Computed values

Task: estimate the PW91 result for Bi$_{2}$ScAlO$_{6}$ (P4/mmm, No. 123) (at 2 GPa).
Answer: theoretical minimum direct energy gap 1.067 eV

Q: What does PBE0@PBE give for In3AlN4 (Pm) (-0.75% biaxial strain in the (100) plane)?
A: The theoretical minimum direct energy gap is 1.982 eV.

Task: estimate the HSE06@PBE result for Hf2SeSCl4 (P4/mmm).
Answer: theoretical minimum direct energy gap 2.003 eV

Q: What does HSE06 hybrid DFT give for Sc2GaAlO6 (P-6m2) (at 16 GPa)?
A: The theoretical minimum direct energy gap is 5.944 eV.

In the lab, In0.4Ga0.6As (alloy, F-43m) shows a band gap of 0.9 eV (polycrystal, direct, n-type, extrapolated to 0 K, optical absorption).
Task: estimate the r2SCAN meta-GGA result for ordered In$_{0.4}$Ga$_{0.6}$As (R3m, No. 160) (+3% biaxial strain in the (0001) plane).
Answer: theoretical minimum direct energy gap 0.263 eV

Task: estimate the GLLB-SC result for MoSeTe (P-6m2, No. 187) (+3.6% biaxial strain in the (0001) plane, other dimensions held).
Answer: theoretical minimum direct energy gap 0.288 eV

Q: What does PBE0@PBE give for SnSi$_{2}$O$_{6}$ (C2, No. 5)?
A: The theoretical minimum direct energy gap is 6.213 eV.

When unstrained CdCl2 (R-3m) is measured, the band gap is 6.4 eV (single crystal, near-normal-incidence reflectance).
Task: estimate the DFT-LDA result for CdCl$_{2}$ (R-3m, No. 166) (+4.5% biaxial strain in the (0001) plane).
Answer: theoretical minimum direct energy gap 2.993 eV